First-principles data

Crystal  Symmetry  Case  Functional  Remark  Result  expt.
Au6As2O6SeS  R3, No. 146  -  rMS-RPBEl  -  hole eff. mass (directional harmonic avg.) 1.377 m_0  -
CsCl-type NiMn  -  -  r²SCAN+rVV10  -  calculated band gap 0.0 eV  NiMn (L1_0, P4/mmm): band gap = 0 eV (a metal, no gap)
Pd3Ag  Pm-3m  -2.25% biaxial strain in the (001) plane, other dimensions held  DFT-PBEsol  -  minimum optical phonon frequency ω_min at the Γ point (imaginary modes negative) 158.4 cm⁻¹  -
Mn2CoGa  F-43m, No. 216  +2.4% (111) biaxial strain  DFT-PBEsol  doubtful  minimum optical phonon frequency ω_min at the Γ point (imaginary modes negative) 200.9 cm⁻¹  -
MgB2GeN4  I-42m  at 16 GPa  DFT (r2SCAN)  -  minimum optical phonon frequency ω_min at the Γ point (imaginary modes negative) 336.5 cm⁻¹; ε∞ (isotropic average) 4.921; zero-frequency electronic refractive index (directional average) 2.218; Δn (ne − no) 0.097  -
MnNi2  C2/m, No. 12  -  r²SCAN+rVV10  not the ground state  net magnetic moment μ 1.7 μ_B/atom  -
MgB2F8  C2/m, No. 12  -  rVV10  -  average distance from B to its 4 nearest neighbors 1.419 Å  -
La2Fe2Si2C  C2/m  -  DFT (LDA)  -  calculated band gap 0.0 eV  -
Rb2Li2GeO4  C2/m  on the lattice of Rb2Li2PbO4  DFT-PBEsol  -  minimum optical phonon frequency ω_min at the Γ point (imaginary modes negative) -222.4 cm⁻¹; ε∞ (isotropic average) 3.718; zero-frequency electronic refractive index (directional average) 1.928  -
Sn2Sb2Se5  Cm, No. 8  -  BEEF-vdW  -  formation energy -0.3 eV per atom  Sn2Sb2Se5 (phase not stated): formation enthalpy = -338.6 kJ/mol (298 K, EMF)
CuAl2SeTe3  P1, No. 1  -  DFT-PBEsol  without LO-TO splitting  highest phonon wavenumber at q = 0 (without LO–TO splitting) 341 cm⁻¹  -
Ag4Zn2Si2Se3S5  P1  -  DFT (r2SCAN)  -  unit-cell parameter a 6.503 Å; lattice constant b 6.736 Å; c-axis length 8.063 Å; calculated density 4.776 g/cc; average nearest-neighbor distance ⟨dNN⟩ 2.289 Å; shortest Ag–neighbor distance in the first coordination shell 2.512 Å  -
hafnium oxide  Pca21, No. 29  (100) in-plane biaxial strain of +2%, no out-of-plane cell relaxation  HSE06+BSE  -  binding energy of the lowest zero-momentum exciton 0.693 eV; energy of the first bright exciton 5.555 eV; refractive index at 589 nm including excitonic effects 2.248  unstrained HfO2 (phase not stated): refractive index = 1.95 (infrared)
indium antimonide  P4/nmm, No. 129  at the lattice parameters of InBi  rVV10  doubtful  N(E) within ~0.2 eV of EF 0.382 states/eV per atom; Fermi-surface average of vF 5.046 10⁵ m/s  -
3C-silicon carbide  F-43m, No. 216  [110], [001] shear strain component = +1.5%  DFT (r2SCAN)  -  calculated band gap 1.6 eV  unstrained SiC (β (cubic, 3C), F-43m): band gap = 2.3 eV
Hf5Cu  P4/mmm, No. 123  -  DFT-PBEsol  -  compression modulus 117 GPa  -
CaYAu2Ge2  P-3m1, No. 164  -  DFT (LDA)  -  N(E) within ~0.2 eV of EF 0.498 states/eV per atom  -
cubic barium fluoride  -  +1.6% (110) biaxial strain  DFT (r2SCAN)  -  cell volume per atom 20 Å3/atom  unstrained BaF2 (Fm-3m): volume = 19.86 Å³/atom (diffraction)
W2NbRu2Cu  P4mm, No. 99  at the lattice parameters of Ta2NbRu2Cu  DFT (r2SCAN)  -  calculated band gap 0.0 eV  -
Sc4SiSe3  I4/mmm, No. 139  +2% [100] uniaxial strain, lateral dimensions fixed  DFT-PBEsol  without LO-TO splitting  highest phonon wavenumber at q = 0 (without LO–TO splitting) 359 cm⁻¹  -
4H-germanium  -  -  DFT (LDA)  -  minimum optical phonon frequency ω_min at the Γ point (imaginary modes negative) 47.13 cm⁻¹  -
Cu4HgO5  I4/m, No. 87  -  hybrid DFT (HSE06)  doubtful: the run may have ended in a false, metastable or unconverged electronic or spin state  calculated band gap 0.0 eV  -
TaNbCo3Cu  R3m, No. 160  +3% (0001) biaxial strain  HSE12s  -  minimum optical phonon frequency ω_min at the Γ point (imaginary modes negative) 108.3 cm⁻¹  -
CoRuPd4Al6  I4/mmm  -  hybrid DFT (HSE06)  doubtful: the cells may be in different spin or electronic states, so their differences needn't come from the stated change  cell volume per atom 14 Å3/atom  -
NaCaSeCl  R3m, No. 160  at the lattice parameters of NaSrSeCl  DD-r²SCANH  -  calculated band gap 4.7 eV  -
Ti6Nb2VZn3  Cmmm, No. 65  +1.2% (001) biaxial strain  HISS  -  cell volume per atom 16 Å3/atom  -
RbHgScF6  P312  -  HSE06+BSE  -  binding energy of the lowest zero-momentum exciton 2.224 eV; energy of the first bright exciton 3.193 eV; refractive index at 589 nm including excitonic effects 1.580  -
CaMgTe2  R-3m, No. 166  -  DFT-PBEsol  -  calculated band gap 1.6 eV  -
La4Ti3O12  R-3, No. 148  -  hybrid DFT (HSE06)  -  calculated Eg (direct) 4.572 eV  optical gap = 3.9 eV (at an unstated temperature, from a diffuse-reflectance Tauc plot, on a powder)
MgCdSe2  P4/mmm  -  rSCAN  -  N(E) within ~0.2 eV of EF 0.071 states/eV per atom  -
Ba3MgAg2  P4/mmm, No. 123  at the lattice parameters of Ca3MgAg2  DFT-PBEsol  -  bulk resistivity × MFP, c direction 12.09 10⁻¹⁶ Ω m²  -
WC-type molybdenum monocarbide  -  +2% (10-10) biaxial strain  PET-OMAD-S (machine-learned potential)  without LO-TO splitting  highest phonon wavenumber at q = 0 (without LO–TO splitting) 555 cm⁻¹  -